Computed values

1. ScAl₃N₄ (Cm): DFT (PBEsol) formation energy -1.51 eV/atom
2. VCl (Fm-3m): DFT (PBEsol) (remark: not the ground state) largest spin moment on one atom 2.825 μB
3. Mo₂Co (Fm-3m): MS2 (remark: not the ground state) density of states within about 0.2 eV of the Fermi level 0.952 states/eV per atom, mean Fermi velocity 4.385 10⁵ m/s, spin polarisation near the Fermi level -18.81 %
4. L12 LaPb3 (Pm-3m): PET-OMat-S (machine-learned potential) shear modulus (Hill average) 17.79 GPa, Young's modulus (Hill average) 47.06 GPa, elastic constant C11 64.54 GPa, elastic constant C12 34.15 GPa, elastic constant C44 19.76 GPa, Poisson's ratio (Hill average) 0.323
5. Ti₄AlC₂Sb (P-6m2): DFT (PBEsol) volume 14.1 Å³/atom
6. LiZnPO4 (I-4): PET-OMat-S (machine-learned potential) volume 12.3 Å³/atom [measured: LiZnPO4 (Cc): volume = 12.02 Å³/atom (diffraction)]
7. VTi₂NiSi₄ (Pm), lattice fixed to that of ZrTi₂NiSi₄: DFT (PBE) computed band gap 0.00 eV
8. RbLaSn2O6 (P4/mmm), +1.5% biaxial strain in the (100) plane: HSE06@PBE computed smallest direct gap 3.207 eV
9. Fe₂SbTe (P-6m2): PET-OMat-S (machine-learned potential) elastic constant C44 51.20 GPa, Poisson's ratio (Hill average) 0.074, longitudinal speed of sound in a polycrystal 3.510 km/s, transverse speed of sound in a polycrystal 2.381 km/s, elastic Debye temperature 294.0 K
10. Bi₂Se₃, two-dimensional structure: rSCAN electron affinity 4.53 eV
11. LaYLu₂O₆ (Pm): SevenNet-l3i5 (machine-learned potential) volume 14.1 Å³/atom
12. 2H-SiC (P63mc), started as wurtzite: GFN1-xTB (tight binding) elastic constant C33 469.4 GPa, elastic constant C44 107.4 GPa, energy relative to the P63mc structure 19.63 meV/atom
13. LiCuGa₂S₄ (Fmm2): DFT (PBEsol) energy relative to the I-4 order 12.26 meV/atom
14. Al₂SeS, two-dimensional structure: DFT (r2SCAN) ionization potential 6.20 eV
15. GaTe, two-dimensional structure, biaxially strained in plane by +6%: PBE+D4 electron affinity 4.47 eV
16. Rb₃MnF₆ (I4/mmm): PBE+U magnetic moment 0.40 μB/atom
17. WCu₅ (R-3c): DFT (r2SCAN) density of states within about 0.4 eV of the Fermi level 0.644 states/eV per atom
18. BaSe (Fm-3m), lattice fixed to that of SrSe: DFT (PBE) static dielectric constant 11.6 [measured: unstrained BaSe (Fm-3m): static permittivity = 10.7]
19. Pd2Ni3 (C2/m), spins alternating (010) planes: DFT (PBE) density 10.13 g/cm³, mean distance to the nearest neighbour 2.548 Å
20. Zr₂Co₂In (P4/mbm): DFT (PBEsol) formation energy -0.40 eV/atom
21. SrBiO₃ (P2₁/c): PET-OMAD-S (machine-learned potential) volume 15.3 Å³/atom [measured: volume = 15.38 Å³/atom (diffraction)]
22. TiFe₃O₆ (R3): DFT (PBEsol) formation energy -1.78 eV/atom
23. InBP₂ (P-6m2): r2SCAN+SOC (remark: doubtful) density of states within about 0.2 eV of the Fermi level 0.184 states/eV per atom
24. alpha-quartz SiO₂ (P3₂21): vdW-DF-cx volume 11.8 Å³/atom [measured: volume = 12.56 Å³/atom (diffraction)]